Computed values

Compound	Space group	Case	Theory	Ionisation energy [eV]	experiment
ilmenite-type SnCaO<sub>3</sub> (10-11)	-	13.6 Å thick film	HSE06 hybrid DFT	6.1	SnCaO3 (Pnma): ionisation energy = 8.207 eV (film, 17 nm, in situ UPS)
Rb2CdSbH	P21/m	(010) surface, 7.1 Å film	DFT (PBEsol)	2.9	-
MoCu<sub>2</sub>Se<sub>4</sub>	I-42m, tetragonal	freestanding sheet, thickness of 3 layers	r2SCAN+rVV10	5.5	-
CuBO<sub>2</sub> (110)	I-42d, tetragonal	9.1 Å thick film	r2SCAN+D3(BJ)-ATM	5.0	-
HfSeTe	Cm, monoclinic	freestanding sheet, thickness of 2 layers	r2SCAN+D3(BJ)	4.9	-
Zn<sub>3</sub>MgS<sub>3</sub>Se (11-20)	P3m1, trigonal	7.8 Å thick film	MS1	6.2	-
ZnBeTe<sub>2</sub> (11-20)	P3m1, trigonal	6.2 Å thick film	r2SCAN+rVV10	5.8	-
AlAgS<sub>2</sub> (100)	Pna2<sub>1</sub>, orthorhombic	13.2 Å thick film	DFT-LDA	6.2	-
Cu<sub>2</sub>Ca<sub>2</sub>AsSb (11-20)	P-6m2, hexagonal	4.3 Å thick film	r2SCAN+rVV10	4.1	-
RbHS (100)	Cmcm, orthorhombic	9.8 Å thick film	BLYP	4.2	-
TlAsSe3(1 0 0)	P2_1	19.1 Å thick film	HISS	5.2	-
K2NaRhF6	Fm-3m	(110) surface, 11.8 Å film	DFT (PBEsol)	4.9	-